First-principles data

Compound; Symmetry; Case; Method; Remark; Result; measured
Fe2RuAl; F-43m; -; r2SCAN; -; "maximum local magnetic moment 2.92 μ_B; saturation magnetic polarisation Js 1.36 T; absolute spin polarisation at the Fermi level 58 %; min(E_non-FM) − EFM 31 meV per magnetic atom"; -
orthorhombic ZnSc2Se4; Pnma, no. 62; gap: G0W0, wavelength: 589, thickness: 500; r2SCAN with independent particles and G0W0's gap, at 589 nm; -; "refractive index at 589 nm (for photon energies below the direct gap) 2.85; double refraction at 589 nm (if that is longer than the direct-gap wavelength) 0.008"; -
NaSiC2; P-3m1; -; G₀W₀@r2SCAN; -; theoretical difference between the direct and fundamental G0W0 band gaps without excitonic effects 0.00 eV; -
Na2TiO3; Imm2; -; HSE06; without LO-TO splitting; ω_max(Γ) 825 cm-1; -
hexagonal MnS; P63/mmc, no. 194; -; HSE06; -; theoretical VBM–CBM gap 2.2 eV; -
tetragonal BaIn4Pb4; I4/mmm, no. 139; -; r2SCAN, from the optical spectrum; -; Drude plasma frequency 5.21 eV; -
SrC2-II; -; -; r2SCAN; -; formation energy from the elements -0.1 eV/atom; SrC2 (tetragonal, I4/mmm): formation enthalpy -84.5 kJ/mol, or -0.292 eV/atom (298 K)
tetragonal LiBaAuBiP; P4/nmm, no. 129; -; r2SCAN; -; magnetic moment 0.0 Bohr magnetons per atom; -
tetragonal BiPt2O4; I41/a, no. 88; -; r2SCAN; -; cell volume per atom 13 Å³ per atom; -
Li2NiN; P6/mmm; -; r2SCAN; -; formation energy from the elements -0.4 eV/atom; -
tetragonal RbCo2P2; I4/mmm, no. 139; -; phonons alone in PBEsol, at 300 K; -; electron λ_mfp(300 K) 13.0 nm; -
tetragonal Rb2Cu2TiS4; P42/mcm, no. 132; -; r2SCAN+rVV10; -; magnetic moment 0.0 Bohr magnetons per atom; -
hexagonal SbTeCl9; P63, no. 173; -; r2SCAN+D4; -; magnetic moment 0.0 Bohr magnetons per atom; -
trigonal Au3ScBr6; P312, no. 149; -; r2SCAN; -; formation energy from the elements -0.8 eV/atom; -
LaReN3; R-3c; -; r2SCAN; -; "theoretical density 9.96 g/cm³; cohesive energy Ec 6.11 eV/atom; total density of states (TDOS) at EF 0.21 per eV per atom"; -
orthorhombic LiHgI; Cmcm, no. 63; -; r2SCAN+rVV10; -; "lowest plasma energy Ep over electric-field directions 0.01 eV; solar absorptivity of a planar surface 67 %; −ε′/ε″ (633 nm) 0.00; reflectance at 633 nm 36 %"; -
La2FeN3; Immm; -; r2SCAN; -; "theoretical density 6.97 g/cm³; energy above the lowest-energy combination of other phases -11 meV/atom; cohesive energy Ec 5.68 eV/atom"; -
LaCd2SbO6; P21; -; r2SCAN, averaged at 300 K; -; mean hole effective mass mh* 4.90 m0; -
orthorhombic Cs2MgBr4; Pnma, no. 62; -; DD-r2SCANH with spin-orbit coupling; -; difference between the lowest direct and fundamental band gaps (E_dir − Eg) in DD-r2SCANH 0.00 eV; -
cubic WO3; Pm-3m, no. 221; -; r2SCAN; -; formation energy from the elements -2.3 eV/atom; formation enthalpy -843 kJ/mol (ReO3 type)
rhombohedral YNb3S6; R32, no. 155; -; r2SCAN; -; "frequency shift per unit pressure of the highest Gamma-point phonon 5.29 cm⁻¹ per GPa; mode Grüneisen parameter of the highest-frequency zone-center phonon 1.14; dω/dP of the highest Raman-active mode 5.29 cm⁻¹ per GPa; γ_min for Γ-point modes with ω > 50 cm⁻¹ 0.46; bulk modulus K under hydrostatic loading 90 GPa; ω_max(Γ) without LO-TO splitting 417 cm-1"; -
rhombohedral NaN3; -; -; r2SCAN+rVV10; -; "theoretical density 1.93 g/cm³; energy above the lowest-energy combination of other phases -12 meV/atom; cohesive energy Ec 4.05 eV/atom"; density 1.846 g/cm³ (F5_1, trigonal)
monoclinic LiSn; P2/m, no. 10; -; r2SCAN+rVV10; -; cell volume per atom 20 Å³ per atom; volume 20.53 Å³/atom (diffraction)
tetragonal ThSbTe; P4/nmm, no. 129; -; r2SCAN; -; bulk resistivity at room temperature 30 uOhm cm; -
monoclinic PdTeS; Cc, no. 9; -; r2SCAN+rVV10; -; magnetic moment 0.0 Bohr magnetons per atom; -
orthorhombic CaBrCl; Pca21, no. 29; -; r2SCAN; -; magnetic moment 0.0 Bohr magnetons per atom; -
rhombohedral Hg3MoO6; R3m, no. 160; -; r2SCAN+D4; -; theoretical density 8.20 g/cm³; -
monoclinic Li2Zn2SiTe5; C2, no. 5; -; r2SCAN; -; "highest hole effective mass in any crystal direction 2.70 m0; splitting between the top two valence bands at the VBM 0.15 eV; minimum energy separation to the next conduction band for states near the CBM 0.65 eV; minimum splitting between the top two valence bands near the VBM 0.09 eV"; -
cubic VPtIn; F-43m, no. 216; -; PBE; -; theoretical VBM–CBM gap 0.3 eV; -
rhombohedral RbGdS2; R-3m, no. 166; -; r2SCAN+rVV10; -; magnetic moment 0.0 Bohr magnetons per atom; -
TcAl; P4/mmm; -; r2SCAN; -; "theoretical density 7.40 g/cm³; total density of states (TDOS) at EF 0.867 per eV per atom"; -
rhombohedral YInS2; R-3m, no. 166; -; r2SCAN; -; "highest hole effective mass in any crystal direction 0.59 m0; splitting between the top two valence bands at the VBM 1.59 eV; minimum energy separation to the next conduction band for states near the CBM 0.15 eV; minimum splitting between the top two valence bands near the VBM 1.50 eV"; -